Calculated properties

KLaS2 (R-3m) was studied in HSE06@PBE, where its computed smallest direct gap equals 3.842 eV.
Measurements on unstrained NiB (Cmcm) find a resistivity of 50 μΩ cm (295 K). NiB (Cmcm) (-3.6% biaxial strain in the (100) plane) was studied in PBEsol, where its phonon-limited resistivity at 300 K equals 9.0 μΩ cm.
When Ti (P63/mmc) is measured, the plasma energy is 2.52 eV (Drude fit by eye to infrared optical constants). Within PW91, alpha-Ti (P6<sub>3</sub>/mmc, hexagonal) is found to have a density of states within about 0.2 eV of the Fermi level of 1.105 states/eV per atom, a mean Fermi velocity of 2.683 10⁵ m/s, a Drude plasma energy (mean over directions) of 3.844 eV, a Drude plasma energy (in the basal plane) of 3.807 eV, a Drude plasma energy (along c) of 3.917 eV and a resistivity times mean free path, ρλ (mean over directions) of 11.65 10⁻¹⁶ Ω m².
Measurements on unstrained C (diamond, Fd-3m) find a hole mass of 0.75 m_e (298 K). Within GLLB-SC, diamond (C) (-0.8% axial strain in the [001] direction) is found to have a hole mass (harmonic mean over directions) of 0.334 m_e.